First-principles data

Task: estimate the DFT-PBEsol result for ThCr2Si2-type Co2ScSi2.
Answer: average volume per atom 13.2 Å^3/atom

Q: What does DFT-PBEsol give for Co2MoTi3 in #164?
A: The average volume per atom is 13.4 Å^3/atom.

Q: What does PET-OMat-S (machine-learned potential) give for InHgPTe in #160?
A: The average volume per atom is 31.2 Å^3/atom.

Task: estimate the optB88-vdW result for PtRh3Ca2 in #166.
Answer: average volume per atom 18.1 Å^3/atom

Q: What does DFT-PBEsol give for Hg2Pb2S3Te in #160?
A: The average volume per atom is 31.4 Å^3/atom.

Q: What does DFT-PBEsol give for InCo4U in #216?
A: The average volume per atom is 13.5 Å^3/atom.

Q: What does DFT-r2SCAN give for Al5N2PAs2 in R3m (R3m order with 20% unlike pairs)?
A: The average volume per atom is 17.0 Å^3/atom.

Task: estimate the Stillinger-Weber (force field) result for Cd3Hg2Se5 in #160.
Answer: average volume per atom 27.9 Å^3/atom

Task: estimate the r2SCAN+SOC result for Sc5Ge3 in #193 (+3% isotropic strain within the (0001) plane).
Answer: average volume per atom 21.1 Å^3/atom

Q: What does DFT-r2SCAN give for Ga2Al2Sc3N7 in #160?
A: The average volume per atom is 10.0 Å^3/atom.

Q: What does DFT-r2SCAN give for GaPtRuMn in #160?
A: The average volume per atom is 14.0 Å^3/atom.

Q: What does SevenNet-l3i5 (machine-learned potential) give for PtMoSi in #65 (remark: doubtful: it relaxed to a cell whose proportions differ from the given one's by over 8%)?
A: The average volume per atom is 14.6 Å^3/atom.

Task: estimate the DFT-PBEsol result for Al5Ni4Co in #156 (-1.2% isotropic strain within the (0001) plane).
Answer: average volume per atom 12.3 Å^3/atom

Task: estimate the SevenNet-l3i5 (machine-learned potential) result for Ba2KO6I in #148.
Answer: average volume per atom 17.0 Å^3/atom

Q: What does DFT-PBEsol give for Ga4Cu2VZr in #99 (uniaxially strained by +3% along [100])?
A: The average volume per atom is 15.1 Å^3/atom.

Q: What does DFT-PBEsol give for ZrTb3As4 in #65?
A: The average volume per atom is 22.5 Å^3/atom.

Task: estimate the rev-vdW-DF2 result for caesium auride in #221 (at a pressure of 2 GPa).
Answer: average volume per atom 35.5 Å^3/atom
Experiment gives CsAu (Pm-3m) at ambient pressure a volume of 38.60 Å³/atom (293 K, diffraction).

Q: What does HSE12s give for CoCa8 in #225 (uniaxially strained by +0.75% along [110])?
A: The average volume per atom is 39.4 Å^3/atom.

Q: What does rev-vdW-DF2 give for dinickel trisulfide in #166 (at a pressure of 4.5 GPa)?
A: The average volume per atom is 14.1 Å^3/atom.

Task: estimate the DFT (LDA) result for C10H8BI2N2 in P-1.
Answer: average volume per atom 11.9 Å^3/atom

Task: estimate the DFT-r2SCAN result for B3 beryllium telluride (+1.6% isotropic strain within the (111) plane).
Answer: average volume per atom 23.2 Å^3/atom

Task: estimate the DFT-PBEsol result for Mn7Sn in I4/mmm (remark: not the ground state; doubtful).
Answer: average volume per atom 11.9 Å^3/atom

Q: What does PET-OMat-S (machine-learned potential) give for In7PAs4Sb2 in R3m (+3% biaxial strain in the (10-10) plane)?
A: The average volume per atom is 32.3 Å^3/atom.

Q: What does PET-OMat-S (machine-learned potential) give for FeTa3 in #223?
A: The average volume per atom is 16.4 Å^3/atom.